DFT results

formula; symmetry; system; method; remark; result; observed
Rb3PSe4; I-43m; -; rev-vdW-DF2; -; "density 3.70 g/cm³; energy above competing phases 47 meV/atom"; -
In31MoTe16S32; Cm; (001) surface; r2SCAN+rVV10; may be polar; surface energy 0.49 J/m2; -
delafossite-type CuTaN₂; -; -; r2SCAN+rVV10; -; "density-of-states mass of the electrons 1.45 mₑ; density-of-states mass of the holes 0.63 mₑ; electrons' least distance to the next band, among the states near their edge 2.48 eV; electron mass in the lightest direction 0.37 mₑ; electron mass in the heaviest direction 0.47 mₑ; distance from the electrons' edge to the other spin's 0.00 eV"; -
LaZnIn3; I4mm; -; r2SCAN+rVV10; -; "density 7.43 g/cm³; energy above competing phases 29 meV/atom; cohesive energy 3.24 eV/atom; states at Fermi level 0.20 per eV per atom"; -
C12N2F10; C2/c; (110) surface; r2SCAN+rVV10; -; surface energy 0.17 J/m2; -
KBiO₂; C2/c, monoclinic; -; DFT (r2SCAN); -; volume 19.1 Å³/atom; volume = 18.92 Å³/atom (diffraction)
ZrAsSe; Immm, orthorhombic; neutral Se vacancy; DFT (r2SCAN); -; change of the net moment by a vacancy 0.00 μB; -
PbLa₃Te₂; Immm, orthorhombic; -; DFT (r2SCAN); -; energy of formation -1.57 eV/atom; -
La₃AgSnS₇; P6₃, hexagonal; -; DFT (r2SCAN); -; volume 24.0 Å³/atom; -
Ba₃Pt₄Sb₄; Immm, orthorhombic; (1 1 4) surface plane; r2SCAN+rVV10; -; surface energy 0.80 J/m2; -
CaRh₄Ge₆; I4̄2m, tetragonal; -; r2SCAN with the RPA's correction; -; mean energy of a set of vacancies with the RPA's correction 1.67 eV; -
Ca₅Pt₃; I4/mcm, tetragonal; (2 1 1) surface plane; r2SCAN+rVV10; perhaps lowered by a distortion; surface energy 0.88 J/m2; -
Li(NH₃)I; Cmc2₁, orthorhombic; -; r2SCAN+rVV10; -; theoretical band gap 4.67 eV; -
Mg₂Mo₃O₈; P6₃mc, hexagonal; -; DFT (r2SCAN); -; volume 10.9 Å³/atom; volume = 10.93 Å³/atom (293 K, diffraction)
CaAl2Sb2O7; R32; -; hybrid DFT (HSE06); -; volume 15.3 Å³/atom; -
Sr2CaWO6; P21/c; -; hybrid DFT (HSE06); -; theoretical band gap 4.70 eV; optical gap = 3.6 eV (at room temperature, from the onset of optical absorption)
Hf2Bi; C2/m; (001) surface; DFT (r2SCAN); on (001), next to Hf; "barrier to splitting adsorbed NH3 in r2SCAN 0.99 eV; energy of NH3's fragments side by side in r2SCAN -1.54 eV; transition-state energy for splitting NH3 in r2SCAN -0.122 eV"; -
KErTe₂; R3̄m, rhombohedral; -; DFT (r2SCAN); -; "elongation of the equilibrium shape 1.03; flatness of the equilibrium shape 1; share of the equilibrium shape on its main form of face 87.9 %; mean surface energy of the equilibrium shape 0.31 J/m²; sphericity of the equilibrium shape 0.83"; -
Pt₂CdSb; Pbcm, orthorhombic; (0 1 0) surface plane; r2SCAN+rVV10; -; surface energy 1.08 J/m2; -
Bi₂SnTe₄; R3̄m, rhombohedral; (0001) surface plane; RPBE; -; adsorption energy of H by RPBE 1.32 eV; -
CdAlSbS; R3m; -; hybrid DFT (HSE06); -; "theoretical least direct gap 1.02 eV; theoretical band gap with spin-orbit coupling 0.81 eV; density 4.45 g/cm³; energy above competing phases 14 meV/atom"; -
In₁₅RhSe₁₆S₈; P1, triclinic; -; r2SCAN+rVV10; -; energy of formation -0.56 eV/atom; -
Fe₅B₂; Cmmm, orthorhombic; F at an interstitial site; DFT (r2SCAN); -; "binding energy of one added F atom -0.52 eV; volume that one added F atom takes up 15.7 Å³; change of the cell's net moment with one F atom added 2.23 μB"; -
BeHfTe; P6₃/mmc, hexagonal; -; r2SCAN+rVV10; -; volume 20.9 Å³/atom; -